First-principles data

(100) MnGaB surface (Cmmm, orthorhombic), 8.4-Å-thick slab / HISS (remark: doubtful: it includes the strain energy of another functional's geometry) / surface energy: -0.11 J m⁻²
AlVO4 (F-43m, cubic) / LDA+U / calculated largest energy gap near the Fermi level: 3.530 eV / calculated energy of the lowest unoccupied state relative to the highest occupied state: 3.530 eV
(100) SrIn2Bi surface (Pmmn, orthorhombic), 7.3-Å-thick slab / HSE06 (remark: doubtful: it includes the strain energy of another functional's geometry) / surface energy: 0.34 J m⁻²
PbZnTe2, neutral Pb vacancy (V_Pb) in a sheet, simulation box of 36 atoms / optPBE-vdW / work function: 5.60 eV
In2HgTe2 (P-1), neutral Te interstitial, 30-atom cell / r²SCAN (remark: doubtful: a label or description may not fit the structure that was computed) / D(E) averaged from about 0.4 eV below to about 0.4 eV above E_F: 0.319 states/eV per atom
V3Mo2Rh (P4/mmm, tetragonal) / MACE-MPA-0 (machine-learned potential) / elastic stiffness constant C44: 59.04 GPa / ν_VRH: 0.363 / longitudinal sound velocity v_l (polycrystalline): 6.410 km s⁻¹ / speed of sound (shear waves, polycrystal): 2.973 km s⁻¹ / elastic-constant Debye temperature T_D: 409.7 K
Nb2CrPt9 (P4/mmm, tetragonal) / PBEsol+DMFT / max. long-lived d moment (PM state): 4.220 μ_B / max. d-shell μ_inst: 4.322 μ_B
Ga3N2P (P3m1) / HSE06 / D(E) averaged from about 0.4 eV below to about 0.4 eV above E_F: 0.040 states/eV per atom
Al2NP (Pmc2_1, orthorhombic), C on the P site (C_P), 6.25% C-doped / mBJ / calculated largest energy gap near the Fermi level: 1.368 eV / calculated energy of the lowest unoccupied state relative to the highest occupied state: 0.000 eV
Pd2AuIn2, (100) film, about 11 Å thick (on the ordered crystal's own axes) / r²SCAN / D(E) averaged from about 0.2 eV below to about 0.2 eV above E_F: 0.343 states/eV per atom
β-B3Si, Se on the Si site (Se_Si) (site 1 of 2), 1 in every 16 substituted / GW (G₀W₀@HSE06) / calculated largest energy gap near the Fermi level: 1.987 eV / calculated energy of the lowest unoccupied state relative to the highest occupied state: 1.987 eV [experiment: undoped B3Si (Imma): band gap = 2.0 eV (diffuse reflectance)]
(10-10) ScPtSn surface (P6_3mc, hexagonal), 7.8-Å-thick slab / r²SCAN / surface energy: 1.67 J m⁻²
SrPbHf2O6 (Cm, monoclinic) / DD-RSH-CAM / calculated energy gap: 4.57 eV
(001) HfTa4C5 surface (I4/m, tetragonal), 8.9-Å-thick slab / PBEsol / work function: 3.55 eV
CsRbPtC2 (P3m1, trigonal), neutral Cs-on-Rb antisite (Cs_Rb), pure-element reservoirs, 30-atom supercell / LDA (remark: doubtful: it includes the strain energy of another functional's geometry) / ΔE_f: -0.20 eV
(001) Y2C surface (Fd-3m, cubic), 12.8-Å-thick slab / HSE06 / D(E) averaged from about 0.2 eV below to about 0.2 eV above E_F: 0.339 states/eV per atom